Simulation summary

DFT (PBEsol) gives CdGeO3 ilmenite (space group R-3) a heat of formation of -1.53 eV atom⁻¹. MS2 predicts that HfCo4Al8 (space group I4/mmm) (remark: doubtful: it includes the strain energy of another functional's geometry) has a heat of formation of -0.48 eV atom⁻¹. PBE+D3(BJ) gives LiBiO2 (space group P4mm) a heat of formation of -1.52 eV atom⁻¹. PBEsol+D3(BJ) gives Cd3SnS4 (space group Cmmm) (remark: doubtful: it includes the strain energy of another functional's geometry) a heat of formation of -0.63 eV atom⁻¹. SevenNet-0 (machine-learned potential) predicts that KBiZr2O6 (space group Pmm2) has a heat of formation of -2.59 eV atom⁻¹. MACE-MPA-0+D3(BJ) (machine-learned potential) predicts that GaAl2N3 (space group P3m1) has a heat of formation of -1.24 eV atom⁻¹. WC gives a nanosheet of TiSnSe4 a heat of formation of -0.70 eV atom⁻¹. DFT (PBEsol) gives HfZrGe2O8 (space group Pmm2) a heat of formation of -2.46 eV atom⁻¹. PET-OMat-S (machine-learned potential) predicts that Nb4C3Ge (space group P63/mmc) has a heat of formation of -0.56 eV atom⁻¹. DFT (PBEsol) gives Ti5Te4 (space group I4/m) a heat of formation of -0.75 eV atom⁻¹. DFT (PBEsol) predicts that TiIr3O8 (space group P2/m) (remark: doubtful: it includes the strain energy of another functional's geometry) has a heat of formation of -1.41 eV atom⁻¹. DFT (PBEsol) predicts that Sb2Hf2O7 (space group Fd-3m) has a heat of formation of -2.34 eV atom⁻¹. DFT-LDA predicts that C14 NbMn2 has a heat of formation of -0.19 eV atom⁻¹. In experiments on it, the formation enthalpy is -45.04 kJ/mol (C14 Laves, MgZn2-type, 298 K, drop isoperibolic calorimetry in Ni bath). r²SCAN+rVV10 gives Ta2Mo4CN5 (space group P3m1) (remark: doubtful: it includes the strain energy of another functional's geometry) a heat of formation of -0.67 eV atom⁻¹. DFT (PBEsol) gives CsKMnF4 (space group I4mm) a heat of formation of -2.53 eV atom⁻¹. DFT (PBE) gives Cs2CuGaCl6 (space group Fm-3m) a heat of formation of -1.36 eV atom⁻¹. SevenNet-l3i5 (machine-learned potential) predicts that Ga4AsBi3 (space group Amm2) has a heat of formation of -0.02 eV atom⁻¹. DFT-LDA gives BaCaSn2O6 (space group P4/mmm) (remark: doubtful: it includes the strain energy of another functional's geometry) a heat of formation of -2.48 eV atom⁻¹. DFT (PBEsol) gives HfSi5C4Ge2 (space group Pmm2) (remark: doubtful: it includes the strain energy of another functional's geometry) a heat of formation of 0.14 eV atom⁻¹. rev-vdW-DF2 predicts that MoPt9 (space group P-6m2) (remark: doubtful: it includes the strain energy of another functional's geometry) has a heat of formation of -0.03 eV atom⁻¹. PBE+D3(BJ) predicts that LiTi3Se6 (space group P-3m1) has a heat of formation of -1.19 eV atom⁻¹. DFT (PBE) gives Mg5ZnS6 (space group Cmmm) a heat of formation of -1.27 eV atom⁻¹. DFT (PBEsol) predicts that NbW2Mo2Si10 (space group Fmmm) has a heat of formation of -0.53 eV atom⁻¹. DFT (PBE) predicts that CuBi2LaSe5 (space group P3m1) (remark: doubtful: it includes the strain energy of another functional's geometry) has a heat of formation of -0.70 eV atom⁻¹. revPBE predicts that Mg2Cd2Se3Te (space group Cm) has a heat of formation of -0.88 eV atom⁻¹. r2SCAN meta-GGA gives ZnPb3 (space group I4/mmm) a heat of formation of 0.16 eV atom⁻¹. r2SCAN meta-GGA gives a sheet of ZrMoS4 (remark: doubtful: it includes the strain energy of another functional's geometry) a heat of formation of -1.16 eV atom⁻¹. PET-MAD-S 1.6 (machine-learned potential) predicts that ZnSnBi2 (space group R3m) has a heat of formation of 0.05 eV atom⁻¹. MACE-MPA-0 (machine-learned potential) predicts that Mg3Cd4HgS8 (space group Pm) has a heat of formation of -0.87 eV atom⁻¹. WC gives FeCo3 (space group P-6m2) (remark: doubtful: it includes the strain energy of another functional's geometry) a heat of formation of 0.05 eV atom⁻¹. r2SCAN meta-GGA gives a sheet of GeBi2Se2Te2 (remark: doubtful: it includes the strain energy of another functional's geometry) a heat of formation of -0.23 eV atom⁻¹. PBE+D3(BJ) gives In2SbI (space group P63mc) a heat of formation of -0.13 eV atom⁻¹.